Computed values

zinc-blende InAs in F-43m was studied in vdW-DF2, where its second-order elastic constant C$_{33}$ equals 55.3 GPa, its second-order elastic constant C$_{44}$ equals 27.6 GPa and its second-order elastic constant C$_{66}$ equals 27.6 GPa. Experimentally, it has a C44 of 39.5 GPa (single crystal, 293 K, ultrasonic).
Within revPBE, h-yttrium indate is found to have a lattice parameter along the a axis of 6.387 angstrom and a unit-cell parameter c of 12.433 angstrom. Measurements on it find a = 6.26, c = 12.249 Å (diffraction).
Within DFT (LDA), M'-yttrium orthotantalate is found to have a calculated min. direct gap of 4.43 eV. Measurements on YTaO4 (C2/c) find a band gap of 5.0 eV (transmittance).
Within SCAN, CdCl2 in R-3m is found to have a lattice parameter along the a axis of 3.846 angstrom and a unit-cell parameter c of 18.118 angstrom. When it is measured, a = 3.845, c = 17.457 Å (CdCl2 type).
Within PBE0, AuTeI in P21/c is found to have a lattice parameter along the a axis of 8.020 angstrom, a lattice constant b of 7.821 angstrom, a unit-cell parameter c of 7.299 angstrom and a beta of 106.69 degrees. As measured, it has a = 7.313, b = 7.624, c = 7.255 Å (crystal structure determination, on the paper's own axes).
Within r²SCAN0, stephanite (Ag$_{5}$SbS$_{4}$) is found to have a calculated band gap of 2.52 eV. Experiment gives it a band gap of 1.62 eV (stephanite, powder, diffuse reflectance spectroscopy).
Within r²SCAN+rVV10, α-TiPt is found to have a lattice parameter along the a axis of 4.579 angstrom, a lattice constant b of 2.765 angstrom and a unit-cell parameter c of 4.837 angstrom. Experiment gives it a = 4.55 Å (powder, X-ray diffraction, on the paper's own axes).
Within rev-vdW-DF2, SrGa2S4 in Fddd is found to have a V/N of 23.4 A^3/atom.
cubic caesium silver bismuth bromide was studied in DFT-HSE06, where its enthalpy of formation equals -1.25 eV per atom.
MoBr3 in Pmmn was studied in r²SCAN0, where its calculated band gap equals 4.44 eV.
D022 VPt$_{3}$ was studied in OFR2, where its m$_{spin}$(V) equals 0.95 μ_B and its m$_{spin}$(Pt) equals 0.06 μ_B. Measurements on VPt3 (phase not stated) find an ordered moment of 1 μB (for V, 1.7 K, atomically ordered).
Within B3LYP, rock-salt lithium bromide (on the r2SCAN structure) is found to have a calculated min. direct gap of 6.66 eV. As measured, it has a band gap of 7.6 eV.